Calculated properties

r²SCAN predicts that RbAc3Pt8 [R3m] has a mass density of 15.33 g cm⁻³, an energy above the convex hull of competing phases of 48 meV per atom, a cohesive energy of 5.64 eV per atom and a total density of states (TDOS) at E_F of 0.66 per eV per atom. LDA predicts that a (001) slab of ThCr2Si2C [P4/mmm] (no spin) has a work function Φ of 2.97 eV. LDA predicts that C40 CrSi2 [P6222] has a modulus of elasticity in shear of 173 GPa and a tensile modulus of 411 GPa. Experimentally, it has a shear modulus of 153.3 GPa (single crystal) and a Young's modulus of 354.6 GPa (single crystal). r²SCAN predicts that NbIn31P32 [P-43m] has an E_f of -0.36 eV per atom. r²SCAN predicts that LaMn2Ge2 [I4/mmm] has a cell volume per atom of 19.7 Å^3/atom. an optimally tuned hybrid (PBE-based, with a spin-orbit correction) gives α-quartz-type gallium arsenate [P3121] a computed smallest vertical gap minus fundamental gap at the optimally tuned hybrid level of 0.08 eV. PBEsol predicts that Mg2Co3Si [R-3m] has a modulus of elasticity in shear of 62 GPa and a tensile modulus of 163 GPa. r2SCAN+rVV10 gives Y7Cu3Te12 [P1] an E_f of -1.34 eV per atom. r²SCAN gives a (311) slab of HfNb2Mo [F-43m] an E_surf of 2.30 J m⁻². r²SCAN predicts that Fe8Ni [I4/mmm] has a cell volume per atom of 11.6 Å^3/atom. r²SCAN gives Tc2Si [I4/mmm] a bulk modulus B_0 of 297 GPa. DD-RSH-CAM with spin-orbit coupling gives CaGeSe2 [Pm] a computed smallest vertical gap relative to the band gap E_g, both from DD-RSH-CAM of 0.00 eV. r²SCAN gives MnFeAl [P63/mmc] a modulus of elasticity in shear of 89 GPa and a tensile modulus of 220 GPa. r²SCAN gives a (211) slab of Cu2BeSiTe4 [I-42m] an E_surf of 0.41 J m⁻². r²SCAN gives zinc blende ZnS [F-43m] a mass density of 4.14 g cm⁻³, an energy above the convex hull of competing phases of -599 meV per atom and a cohesive energy of 3.19 eV per atom. As measured, it has a density of 4.09 g/cm³ (sphalerite) and a cohesive energy of 609 kJ/mol (zinc blende). HSE06 predicts that Cu2ZnSiSeS3 [Pc] has an E_f of -0.66 eV per atom. r2SCAN+rVV10 gives ordered AlSb0.75As0.25 [P-43m] a modulus of elasticity in shear of 35 GPa and a tensile modulus of 87 GPa. HSE06, as a correction to r2SCAN+rVV10 gives a (001) slab of AgIn3P2Te2 [P-4m2] a HSE06-calculated ionization energy (IE) of 5.00 eV and an E_vac − E_C (HSE06) of 4.28 eV. r²SCAN predicts that Li2BaBi2 [P4/nmm] has an E_f of -0.83 eV per atom. r²SCAN predicts that NiPtO2 [R-3m] (pH: 0) has a potential for electrochemical adsorption of hydrogen at the r2SCAN level of 0.82 V and an electrosorption valency γ_H calculated with the r2SCAN functional of 0.70. r2SCAN+rVV10 predicts that K3NbSe4 [Pnma] has a magnetic moment per atom of 0.00 μ_B/atom. the study of adsorption in HSE06+D4 (starting from r2SCAN+rVV10's structures) gives the (001) surface of AgCuHgSnTe4 [I-4] (remark: on one of two sides that nearly tie) an E_ads(O) from HSE06+D4 of 1.71 eV and an oxygen adsorption energy minus sulfur adsorption energy using HSE06 with the D4 dispersion correction of 1.349 eV. an optimally tuned hybrid (PBE-based) gives Sr2Hf7O16 [R-3] a short-range HFX fraction α_SR (tuned) of 28.0 % and a spread of the Wannier function used for tuning of 1.19 Å². r2SCAN+rVV10 predicts that KCaAsTe3 [P21/c] has a cell volume per atom of 33.4 Å^3/atom.